Relaxed structures from a DFT study of interstitial P in Y3Al5O12 (Ia-3d)

They can include metastable forms and reference structures, such as a clean host or a free molecule. Learned potentials proposed many of the starting structures, and made any amorphous part.

A periodic cell (Al20O48PY12, charge -1), relaxed in r2SCAN with forces of up to 0.40 eV/Å left:
81
Lattice="6.0052 6.0052 -6.0052 6.0052 6.0052 6.0052 6.0052 -6.0052 -6.0052" pbc="T T T"
P 11.142 0.687 -10.361
Al 9.055 3.003 -8.964
Al 10.344 -0.22 -8.612
O 13.26 2.431 -8.593
O 9.26 1.17 -8.159
Al 12.017 3.011 -7.489
O 8.424 3.416 -7.224
O 6.681 -4.145 -6.487
O 7.746 -0.35 -6.524
O 12.609 4.259 -6.374
O 11.409 1.83 -6.334
Al 8.989 -1.461 -5.957
Al 5.996 0.103 -5.968
Y 15.045 4.545 -6.029
Al 9.019 4.55 -6.022
Al 12.035 0.051 -5.902
Y 8.942 1.564 -5.923
O 6.58 1.921 -5.584
O 7.751 5.659 -5.509
O 13.825 6.392 -5.409
O 10.192 -0.328 -5.346
O 8.412 -2.612 -4.76
O 14.405 2.673 -4.797
O 9.613 3.446 -4.782
Y 6.141 -2.804 -4.494
Y 11.997 3.068 -4.498
Al 5.963 3.332 -4.475
O 6.391 -0.511 -4.187
O 12.402 0.689 -4.216
O 11.622 5.457 -4.218
O 5.711 5.135 -3.799
O 8.681 1.23 -3.583
O 9.35 7.222 -3.634
O 15.202 4.754 -3.466
O 4.79 2.509 -3.36
O 13.278 8.407 -3.384
O 7.314 3.513 -3.292
Y 10.51 -0.028 -3.071
Y 4.532 0.081 -2.996
Al 7.535 0.06 -2.964
Al 9.032 3.017 -2.959
Al 14.972 3.014 -2.986
Al 10.485 6.037 -2.994
Y 13.48 6.04 -3.011
Al 9.016 9.002 -2.974
Y 7.465 6.027 -2.89
O 10.786 2.474 -2.653
O 4.823 -2.363 -2.622
O 13.174 3.636 -2.643
O 8.614 -1.226 -2.423
O 2.655 1.246 -2.419
O 9.374 4.838 -2.349
O 6.39 0.65 -1.767
O 11.627 6.647 -1.777
Y 6.055 3.03 -1.479
Al 11.975 3.077 -1.513
O 5.626 5.386 -1.498
Y 12.025 8.97 -1.519
O 3.583 3.422 -1.175
O 9.599 8.622 -1.228
O 8.442 2.669 -1.14
O 10.157 0.415 -0.936
O 4.228 -0.314 -0.609
O 7.808 6.396 -0.549
O 11.402 4.282 -0.351
Al 6.02 0.034 0.002
Y 2.988 1.526 0.013
Al 9.095 1.485 0.015
Y 9.032 4.525 0.044
Al 9.019 7.542 0.02
O 11.33 10.244 0.071
O 5.421 1.816 0.374
O 6.668 4.248 0.474
O 10.236 6.426 0.637
O 9.681 2.662 1.242
Al 6.036 3.005 1.518
O 8.706 4.821 2.397
O 4.79 3.577 2.629
Al 7.56 6.042 2.928
O 6.426 5.386 4.066
Al 6.05 6.035 5.697

A periodic cell (Al20O48PY12, charge +2, atomic moments summing to 0.7 μB), relaxed in r2SCAN with forces of up to 0.20 eV/Å left:
81
Lattice="6.0052 6.0052 -6.0052 6.0052 6.0052 6.0052 6.0052 -6.0052 -6.0052" pbc="T T T"
O 11.41 0.254 -10.167
P 10.954 1.295 -8.987
O 13.321 2.517 -8.636
O 9.434 1.289 -8.544
Al 12.029 3.042 -7.515
O 8.425 3.404 -7.219
O 7.83 -0.331 -6.676
O 11.403 1.809 -6.366
O 12.604 4.25 -6.36
O 6.528 -4.189 -6.243
Al 9.039 -1.472 -6.076
Y 9.048 1.519 -5.977
Al 9.001 4.544 -5.984
Y 14.886 4.51 -6.044
Al 11.988 6.026 -5.97
O 6.696 1.763 -5.72
O 10.25 -0.356 -5.45
O 5.423 4.198 -5.405
O 7.75 5.667 -5.368
O 13.785 6.431 -5.404
O 8.444 -2.548 -4.798
O 14.342 2.592 -4.787
O 9.621 3.404 -4.78
Y 6.123 -2.724 -4.489
Al 6.209 2.849 -4.514
Y 11.979 3.022 -4.485
O 6.38 -0.484 -4.237
O 12.346 0.611 -4.214
O 11.664 5.41 -4.202
O 15.191 4.694 -3.668
O 8.63 1.25 -3.633
O 9.392 7.255 -3.598
Al 4.884 4.638 -3.491
O 4.857 2.695 -3.353
O 7.287 3.605 -3.373
O 13.232 8.455 -3.331
Al 9.052 -2.947 -3.004
Y 4.48 0.04 -2.969
Al 7.512 0.047 -2.991
Y 10.495 0.021 -3
Al 9.048 3.026 -2.988
Al 14.833 2.966 -2.967
Al 10.535 6.039 -3.01
Y 13.529 6.023 -3.022
Y 7.58 6.037 -2.932
O 4.786 -2.179 -2.577
O 10.772 2.377 -2.603
O 13.141 3.578 -2.589
O 8.636 -1.161 -2.393
O 2.615 1.223 -2.386
O 9.397 4.829 -2.386
O 5.65 5.111 -1.901
O 6.354 0.634 -1.789
O 11.652 6.664 -1.807
Y 11.992 9.026 -1.495
Y 6.132 2.922 -1.39
Al 11.951 2.991 -1.449
O 8.451 2.647 -1.2
O 3.558 3.336 -1.242
O 9.64 8.687 -1.192
O 4.197 -0.306 -0.558
O 10.227 0.33 -0.568
O 7.772 6.389 -0.632
O 11.405 4.287 -0.38
Al 12.023 6.043 -0.065
Al 12.017 0.012 -0.049
Al 9.045 1.517 0.03
Y 9.037 4.547 -0.001
Al 6.01 5.985 0.009
Al 8.999 7.531 -0.008
Y 2.999 1.541 0.05
O 5.398 1.807 0.426
O 6.644 4.226 0.397
O 10.243 6.445 0.615
O 9.612 2.706 1.226
Al 6.009 3.035 1.535
O 8.617 4.87 2.365
O 4.803 3.657 2.656
Al 8.94 3.179 2.98
Al 7.474 6.04 2.999
O 6.372 5.403 4.241
